First-principles data

rock-salt magnesium selenide (#225), +3.6% [001] uniaxial strain, lateral dimensions fixed by r2SCAN => calculated energy band gap 2.27 eV; vs lab value: unstrained MgSe (zinc blende, F-43m): band gap = 4.05 eV (300 K)
tetragonal LaPdMnGe2 (#119), under 20 GPa by r2SCAN => calculated energy band gap 0.00 eV
tetragonal Cu8Co (#139) by HSE06 => calculated energy band gap 0.00 eV
tetragonal TaZr3CN3 (#99) by HSE06 => calculated energy band gap 0.00 eV
rhombohedral YAlSe3 (#160) by DD-RSH-CAM => calculated energy band gap 2.34 eV
orthorhombic ordered InP0.5Sb0.5 (#26) by HSE06 => calculated energy band gap 0.48 eV
orthorhombic CaYAg2Ga4 (#38) by HISS => calculated energy band gap 0.00 eV
orthorhombic La2Au3Sb (#25) by HSE06 => calculated energy band gap 0.00 eV
orthorhombic KRbAg2O4 (#38), under 5 GPa by r2SCAN0 => calculated energy band gap 3.38 eV
tetragonal BaZrN2 (#129), under 8 GPa by HSE06 => calculated energy band gap 1.97 eV; vs lab value: BaZrN2 (P4/nmm) at ambient pressure: band gap = 1.97 eV (polycrystal, optical absorption edge)
fluorite cadmium difluoride (#225), -2.25% [111] uniaxial strain, lateral dimensions fixed by HSE06 => calculated energy band gap 5.24 eV; vs lab value: unstrained CdF2 (Fm-3m): band gap = 8.0 eV (approximate)
CaAgGeSi2 (I4mm) by HSE06 => calculated energy band gap 0.00 eV
monoclinic Ta2NbC2N (#8) by optB88-vdW => calculated energy band gap 0.00 eV
cubic Ba2LuPO6 (#225) by DD-r2SCANH => calculated energy band gap 7.24 eV
tetragonal Be2Mg2SeTe3 (#115) by mBJ => calculated energy band gap 2.80 eV
D022 NbGa3 by HSE06 => calculated energy band gap 0.00 eV
tetragonal ZrZnPb2 (#123), under 1.5 GPa by r2SCAN => calculated energy band gap 0.00 eV
monoclinic TiSn2Se6 (#12), in the ZrSn2Se6 lattice by HSE06+D3(BJ) => calculated energy band gap 0.46 eV
trigonal Ba3OS2 (#164), +2.4% [1-100] uniaxial strain, lateral dimensions fixed by mBEEF => calculated energy band gap 2.84 eV
tetragonal CsK2OCl (#127) by HSE06 => calculated energy band gap 1.93 eV
orthorhombic IrRuPt2O8 (#71) by PBEsol => calculated energy band gap 0.00 eV
rhombohedral Ba3MoO6 (#148) by HSE06 => calculated energy band gap 3.84 eV
Ga2Al3Sb5 (C2) by LDA => calculated energy band gap 0.65 eV
cubic PbSi7C8 (#216) by mBJ => calculated energy band gap 2.15 eV